DFT results

[GAM] TiIr [Cmmm, orthorhombic], -1.5% equibiaxial strain in (001): mean atomic volume = 14.6 Å³/atom [measured: unstrained TiIr (P4/mmm): volume = 15.21 Å³/atom (diffraction)]
[r2SCAN] anti-rutile dititanium nitride (remark: without LO-TO splitting): top zone-centre optical mode = 643 1/cm
[r2SCAN] Cr3WSb8 [P422]: mean atomic volume = 21.8 Å³/atom
[HSE06] tungsten diarsenide (WAs₂) [C2/m, monoclinic], -0.5% equibiaxial strain in (001): calculated electronic band gap = 0.00 eV
[CHGNet 0.3.0 (machine-learned potential)] A15 V₃Sn, +0.5% equibiaxial strain in (001): mean atomic volume = 15.4 Å³/atom [measured: unstrained V3Sn (Pm-3n): volume = 14.99 Å³/atom (diffraction)]
[PBEsol] Ta₄RhAu₃ [I4/mmm, tetragonal]: lowest optical phonon frequency at Γ (imaginary shown as negative) = 49.87 1/cm
[PET-OMat-S (machine-learned potential)] TiNbMoSi [P4mm]: C44 = 63.22 GPa, ν_VRH = 0.331, speed of sound (longitudinal, polycrystalline) = 6.091 km s⁻¹, polycrystalline transverse sound velocity = 3.061 km s⁻¹, Debye temperature ΘD from the average sound velocity = 407.0 K
[r2SCAN] L12 CrPt₃, +1.5% equibiaxial strain in (110): net magnetic moment μ = 0.76 μ_B/atom [measured: unstrained CrPt3 (Cu3Au type, Pm-3m): saturation moment per atom = 0.545 μB (0 K, ordered state)]